Simulation summary

LDA predicts that BaSiF$_{6}$ (#166) (ε_[0001] = +2%, uniaxial) has a lowest optical phonon at the zone centre (negative if imaginary) of -69.98 cm⁻¹. LDA gives CSi$_{3}$ (#187) ((0001) plane strained biaxially by +2.25%, remaining dimensions unchanged) a density of states within about 0.2 eV of the Fermi level of 0.138 states/eV per atom. r²SCAN predicts that Sc$_{4}$Au$_{3}$In (#166) has a lattice constant a of 4.840 Å, a lattice constant c of 23.75 Å, a density of 9.155 g/cm³, a mean distance to the nearest neighbour of 2.885 Å, a shortest distance from In to its first shell of neighbours of 3.015 Å and a longest distance from In to its first shell of neighbours of 3.300 Å. GGA-PBEsol gives La$_{2}$O$_{3}$ (#148) a bulk modulus of 93 GPa. When La2O3 (P-3m1) is measured, the bulk modulus is 113 GPa (powder, high-pressure equation of state). r2SCAN+D3(BJ) gives Tl$_{3}$Ga$_{3}$S$_{3}$Te$_{2}$Se (#157) a calculated band gap of 0.00 eV. rev-vdW-DF2 predicts that CoC$_{2}$N$_{2}$S$_{2}$ (#12) (at p = 2 GPa) has a largest spin moment on one atom of 0.852 μB. Experiment gives CoC2N2S2 (C2/m) an ordered moment of 3.02 μB (for Co, at 1.5 K, by neutron diffraction, on a powder). r²SCAN predicts that BaCuSn$_{2}$Ge (#107) has a density of 6.841 g/cm³, a mean distance to the nearest neighbour of 2.784 Å, a lattice constant a of 4.808 Å, a lattice constant c of 10.73 Å, a mean distance from Sn to its nearest neighbour of 2.704 Å and a mean distance from Ge to its nearest neighbour of 2.483 Å. HSE predicts that LaPt4Al3 (R-3m) (+2.25% biaxial strain in the (11-20) plane, other dimensions held) has a density of states within about 0.2 eV of the Fermi level of 0.234 states/eV per atom, an energy relative to the unstrained cell of 15.89 meV/atom and a mean in-plane stress, positive in tension of 6.039 GPa. HSE12 gives Ga$_{3}$In$_{2}$Bi$_{5}$ (#119) (+2.4% (100) biaxial strain) a calculated band gap of 0.00 eV. PET-OMat-S (machine-learned potential) predicts that In3Al3NP5 (P3m1) (remark: without LO-TO splitting) has a highest zone-center phonon of 498 cm-1. DD-r2SCANH predicts that Ba$_{3}$V$_{2}$O$_{8}$ (#166) (-1% (0001) biaxial strain) has a calculated band gap of 6.67 eV. Measurements on unstrained Ba3V2O8 (R-3m) find a band gap of 3.8 eV (powder, diffuse reflectance). GGA-PBEsol predicts that YRe2Ga2C (P4/mmm) has a bulk modulus of 192 GPa.